Simulation summary

HSE06 hybrid DFT run on Ag2BeSnTe4 (I-4, tetragonal) finished: calculated least direct gap = 1.16 eV
AFQMC on cohesion (with the RPA's size correction) run on Li2CaSiO4 (I-42m) finished: cohesive energy by AFQMC = 5.56 eV per atom, share of the cohesive energy that comes from correlation = 30 %
DFT (PBEsol) run on Heusler Ni2ZnGe finished: bulk modulus = 179 GPa
r2SCAN meta-GGA run on (112)-oriented Fe3Pt4Al surface (Pmmm, orthorhombic) finished: work function = 4.76 eV
r²SCAN+U run on MnGaF5 (C2/c) finished: bulk modulus = 87 GPa
r²SCAN+rVV10 run on KZnAs (P63/mmc) finished: volume = 25.7 Å³/atom; vs lab value: volume 26.43 Å³/atom (diffraction)
HSE06+D3 run on FeWO4Cl (P4/nmm, tetragonal) finished: calculated least direct gap = 3.75 eV, density = 4.90 g/cm³, energy above competing phases = 0 meV/atom
r2SCAN meta-GGA run on La3Ni4Ge4 (Immm, orthorhombic) finished: volume = 19.3 Å³/atom
r²SCAN+rVV10 run on Ba2CuO2Cl (R-3m, rhombohedral) finished: bulk modulus = 50 GPa
BEEF-vdW against the same mixture relaxed again run on Mg5TeSe4 (Immm), compare: mixture finished: energy in BEEF-vdW above the mixture of its competing phases = 76 meV per atom
r2SCAN meta-GGA run on Co2(AsO4)Cl (P4/nmm) finished: volume = 12.5 Å³/atom; vs lab value: Co2(AsO4)Cl (P21/m): volume 13.98 Å³/atom (diffraction)
r2SCAN meta-GGA run on BaGe2 (Pnma, orthorhombic) finished: net moment = 0.00 μB/atom
HSE06+D3 run on CdZn4Se5 (I-4m2, tetragonal) finished: calculated least direct gap = 2.22 eV, calculated band gap with spin-orbit coupling = 2.09 eV, density = 5.49 g/cm³, energy above competing phases = 8 meV/atom; vs lab value: Cd0.2Zn0.8Se (alloy, zincblende, F-43m): band gap 2.37 eV (film, 300 K, spectroscopic ellipsometry)
r2SCAN meta-GGA run on MnFeSi2 (P21, monoclinic) finished: energy of formation = -0.29 eV/atom
r2SCAN meta-GGA run on Mn5ZnGa4 (P4/mmm) finished: energy of formation = -0.20 eV/atom
HSE06 hybrid DFT run on spinel ZnGa2O4 (Fd-3m) finished: calculated least direct gap = 4.61 eV
r2SCAN meta-GGA run on Na2Te2O7 (Imma) finished: density = 5.045 g/cm³, energy above competing phases = -53 meV/atom, cohesive energy = 3.80 eV/atom
r²SCAN+rVV10 run on Ga2AlTe3 (C2/m, monoclinic) finished: shear modulus = 14 GPa, Young's modulus = 34 GPa
G0W0 from r²SCAN, before the exciton run on Zr3WN6 (Cmc21, orthorhombic) finished: calculated band gap by G0W0, before the exciton = 2.56 eV
r²SCAN+U run on NiC2O4 (P21/c, monoclinic) (remark: not an altermagnet) finished: spin polarisation of a current along its best direction = 0.00 %, largest altermagnetic splitting = 0.00 eV, mean altermagnetic splitting = 0.000 eV
AFQMC on the volume (with the RPA's size correction) run on BeGeAsP (Cc, monoclinic) finished: bulk modulus by AFQMC = 89.6 GPa, volume by AFQMC = 18.48 Å³ per atom, correction by AFQMC to the volume = -0.5 %
HSE06 hybrid DFT run on KCdAs (P4/nmm) finished: calculated least direct gap = 0.90 eV
r2SCAN meta-GGA run on PdIn2 (Fm-3m) finished: energy of formation = -0.48 eV/atom
r2SCAN meta-GGA run on HfFeAl5 (P4/mmm, tetragonal) finished: largest atomic moment = 1.26 μB, magnetisation = 0.00 T, size of the spin polarisation at Fermi level = 0.00 %, lead of parallel spins over the best other order = -37.1 meV per magnetic atom
r2SCAN meta-GGA run on monoclinic AlNbO4 finished: bulk modulus = 179 GPa
r²SCAN+U run on K2Mo3O10 (C2/c) finished: energy of formation = -2.08 eV/atom
r2SCAN meta-GGA run on bcc Co finished: volume = 11.0 Å³/atom; vs lab value: Co (Fm-3m): volume 11.17 Å³/atom (diffraction)
r²SCAN+rVV10 run on SrScPt (P4/nmm, tetragonal) finished: energy of formation = -0.87 eV/atom
r²SCAN+rVV10 run on Sn2Te3 (P-31m, trigonal) finished: shear modulus = 9 GPa, Young's modulus = 24 GPa
r2SCAN meta-GGA run on CuZnCr4Se8 (F-43m) finished: bulk modulus = 79 GPa
HSE06 hybrid DFT run on GaPSe2S2 (P21/c, monoclinic) finished: net moment = 0.00 μB/atom
r2SCAN meta-GGA run on TlCu2Se2S (Cmc21, orthorhombic) finished: net moment = 0.00 μB/atom